PBEsol gives NiSi2(11-20) [P-3m1] (7.1 Å film) a mean distance to the nearest neighbour of 2.270 Å, a distance between the film's outermost nuclei of 5.477 Å and a shortest distance between two atoms of 2.200 Å.
MS2 gives ZrSn2GeSi2N8 [Pm] a mean electron mass of 0.29 electron masses.
PBE predicts that ferroelectric TaLiO3(11-20) [R3c] (7.8 Å film) has a mean distance to the nearest neighbour of 1.906 Å, a distance between the film's outermost nuclei of 7.929 Å and a shortest distance between two atoms of 1.796 Å.
LDA predicts that HgCdSSe [P3m1] has a lattice constant a of 4.174 Å, a lattice constant c of 6.845 Å, a density of 6.818 g/cm³, a mean distance to the nearest neighbour of 2.539 Å and a mean distance from Cd to its 4 nearest neighbours of 2.541 Å.
LDA gives a neutral C vacancy in HfTi2CN2 [P-3m1] (24-atom cell) a mean outward shift of the defect site's first shell of neighbours of 0.094 Å and a largest shift of a host atom of 0.094 Å.
PET-OMat-S+D3(BJ) (machine-learned potential) gives a neutral Sb vacancy in ilmenite NaSbO3 [R-3] (40-atom cell, from the pure elements) a defect formation energy of 12.96 eV.
PBEsol gives the (100) surface of TiTaGe2Si2 [C2] (4.3 Å film) a mean distance to the nearest neighbour of 2.546 Å, a distance between the film's outermost nuclei of 2.567 Å and a shortest distance between two atoms of 2.463 Å.
PBEsol gives InScO3(0001) [R-3] (14.4 Å film) a mean distance to the nearest neighbour of 2.057 Å, a distance between the film's outermost nuclei of 12.18 Å and a shortest distance between two atoms of 1.979 Å.
WC+SOC predicts that face-centered cubic Pt(001) (15.9 Å film) has a calculated band gap of 0.00 eV. When bulk Pt (Fm-3m) is measured, the band gap is 0 eV (a metal, no gap).
PBEsol predicts that ordered Ta0.5Nb0.5N(11-20) [P-6m2] (8.9 Å film) has a work function of 3.93 eV.
PBE predicts that neutral Li at an interstitial site in Zn6S3SeTe2 [Pmm2] (24-atom cell) has a calculated widest gap near the Fermi level of 1.077 eV and a calculated gap between filled and empty levels of 0.000 eV.
PET-OMAD-S (machine-learned potential) gives ordered InSb0.75As0.25 [P-43m] an energy of formation of -0.09 eV per atom.
PBEsol predicts that the (110) surface of VPtSi [F-43m] (8.1 Å film) has a density of states within about 0.2 eV of the Fermi level of 0.810 states/eV per atom, a spin polarisation near the Fermi level of 31.08 % and a largest spin moment on one atom of 1.673 μB.
WC gives TiZr2HfSO7 [C2] a volume of 14.7 Å³ per atom.
HSE06 predicts that MgGeN2(11-20) [P3m1] (4.9 Å film) has a calculated band gap of 1.93 eV. Measurements on MgGeN2 (Pna21) find a band gap of 4.28 eV (film, optical transmittance).
r2SCAN predicts that a thin film exposing the (110) face of KCl (about 11 Å thick) has a calculated band gap of 5.10 eV.
vdW-DF-cx predicts that an isolated sheet of BiSnSbTe4 [R3m] (2 layers) has a calculated smallest direct gap of 0.479 eV.
MACE-MPA-0 (machine-learned potential) predicts that a neutral Ge-on-Sb antisite (site 2 of 2) in SnGeSb4Te8 [P-1] (28-atom cell, from the pure elements) has a defect formation energy of 0.04 eV.
rev-vdW-DF2 gives TaMoSe4 [P-6m2] a density of states within about 0.4 eV of the Fermi level of 0.370 states/eV per atom.
r2SCAN gives rutile TiO2 [P4_2/mnm] a volume of 10.5 Å³ per atom. When it is measured, the volume is 10.41 Å³/atom (diffraction).
PBEsol predicts that a thin film exposing the (11-20) face of CrB2 (about 7 Å thick, with W for the outermost Cr) (remark: doubtful) has a spin polarisation near the Fermi level of 12.34 %.
r2SCAN+D3(BJ)-ATM+SOC gives an isolated sheet of TaSe2 [P6_3/mmc] (2 layers) a density of states at the Fermi level of 0.756 states/eV per atom.
SevenNet-l3i5 (machine-learned potential) gives AlGa2In2As5(11-20) [R3m] (6.3 Å film) a surface energy of 0.50 J/m².
PBEsol predicts that a neutral In vacancy in Al2GaInN4 [Pm] (32-atom cell, from the pure elements) has a defect formation energy of 5.85 eV.